First-principles data

HSE06 hybrid DFT run on WMo₅ (space group Cmmm) finished: mean atomic volume = 15.5 Å3/atom
r2SCAN meta-GGA run on NaSbSe₂ (space group R3̄m) finished: mean atomic volume = 25.8 Å3/atom
r2SCAN meta-GGA run on Hf₂RhAu₃ (space group P4mm), +1% uniaxial strain along [110] finished: mean atomic volume = 17.9 Å3/atom
HSE06 hybrid DFT run on BaCuAuF₆ (space group C2) finished: mean atomic volume = 17.0 Å3/atom
PET-MAD-S 1.6 (machine-learned potential) run on TaNb₂C₂ (space group Immm) finished: mean atomic volume = 13.1 Å3/atom
r2SCAN meta-GGA run on Ga4Al3PAs6 (space group R3m), -1.5% uniaxial strain along [0001] finished: mean atomic volume = 22.2 Å3/atom
SevenNet-0 (machine-learned potential) run on NaInSnF₆ (space group P312), +0.5% biaxial strain in the (0001) plane finished: mean atomic volume = 18.9 Å3/atom
DFT (PBEsol) run on K₂LiAgThO₄ (space group Cm) finished: mean atomic volume = 16.5 Å3/atom
PET-OMat-S (machine-learned potential) run on HfThCl8 (space group I-4m2) finished: mean atomic volume = 25.9 Å3/atom
HSE06+D3(BJ) run on Ti₄S₅Te₃ (space group P3m1), +2.4% uniaxial strain along [11-20] finished: mean atomic volume = 20.9 Å3/atom
r2SCAN meta-GGA run on RhCu₂ (space group I4/mmm) finished: mean atomic volume = 12.3 Å3/atom
PET-OMAD-S (machine-learned potential) run on BeZn₃Se₄ (space group P4̄3m) finished: mean atomic volume = 20.9 Å3/atom
r²SCAN+rVV10 run on TaPd (space group P4/nmm) finished: mean atomic volume = 16.2 Å3/atom
r²SCAN+D3(BJ) run on InTe (indium monotelluride) (space group R3̄m) finished: mean atomic volume = 36.1 Å3/atom; vs experiment: InTe (Fm-3m): volume = 29.22 Å³/atom (diffraction)
r²SCAN+SOC run on BeAlB (space group F-43m) finished: mean atomic volume = 10.1 Å3/atom
PET-OMat-S (machine-learned potential) run on ScGa₂AlN₄ (space group P3m1), -1.5% biaxial strain in the (0001) plane finished: mean atomic volume = 11.9 Å3/atom
r2SCAN meta-GGA run on Hf₂N (dihafnium nitride) (space group Pnnm) finished: mean atomic volume = 15.3 Å3/atom
DFT (PBEsol) run on AlBNP (space group P3m1), -2% uniaxial strain along [1-100] finished: mean atomic volume = 11.3 Å3/atom
DFT-LDA run on K₂Pt₃Te₄ (space group Fmmm) (remark: doubtful: it relaxed to a cell whose proportions differ from the given one's by over 8%) finished: mean atomic volume = 27.3 Å3/atom
DFT-LDA run on ZrPtSe₂Te₂ (space group P3m1) finished: mean atomic volume = 23.5 Å3/atom
r2SCAN meta-GGA run on Mg₃Zn₂Te₅ (space group I4̄m2), +2.25% uniaxial strain along [001] finished: mean atomic volume = 31.8 Å3/atom
DFT (PBEsol) run on Cd2HgO3 (space group R-3m) finished: mean atomic volume = 14.9 Å3/atom
r2SCAN meta-GGA run on LiRbTe (space group F4̄3m) finished: mean atomic volume = 40.1 Å3/atom
MS-PBEl run on Y₂Ir₂In (space group Immm), +1.5% biaxial strain in the (100) plane finished: mean atomic volume = 21.8 Å3/atom
PET-OMat-S+D3(BJ) (machine-learned potential) run on 2H-tungsten disulfide (space group P6₃/mmc), at 2 GPa finished: mean atomic volume = 17.0 Å3/atom; vs experiment: WS2 (P63/mmc) at ambient pressure: volume = 17.68 Å³/atom (diffraction)
EAM (force field) run on TiCuPtAl (space group F4̄3m) finished: mean atomic volume = 15.1 Å3/atom
r²SCAN+D3(BJ)-ATM run on A15 niobium-tin finished: mean atomic volume = 18.5 Å3/atom; vs experiment: volume = 18.49 Å³/atom (diffraction)
r2SCAN meta-GGA run on BaAg₂SiS₂Te₂ (space group C2) finished: mean atomic volume = 27.7 Å3/atom
DFT (PBEsol) run on CaCd₃Al (space group I4mm), at 2 GPa finished: mean atomic volume = 22.5 Å3/atom
HSE06 hybrid DFT run on Cu₄Ge₂SeSTe₄ (space group Cm) finished: mean atomic volume = 24.6 Å3/atom
GAM run on LiZr₃ (space group Cmcm) finished: mean atomic volume = 22.1 Å3/atom
PET-MAD-S 1.6 (machine-learned potential) run on Nb₅Zn (space group P6̄2m) finished: mean atomic volume = 17.9 Å3/atom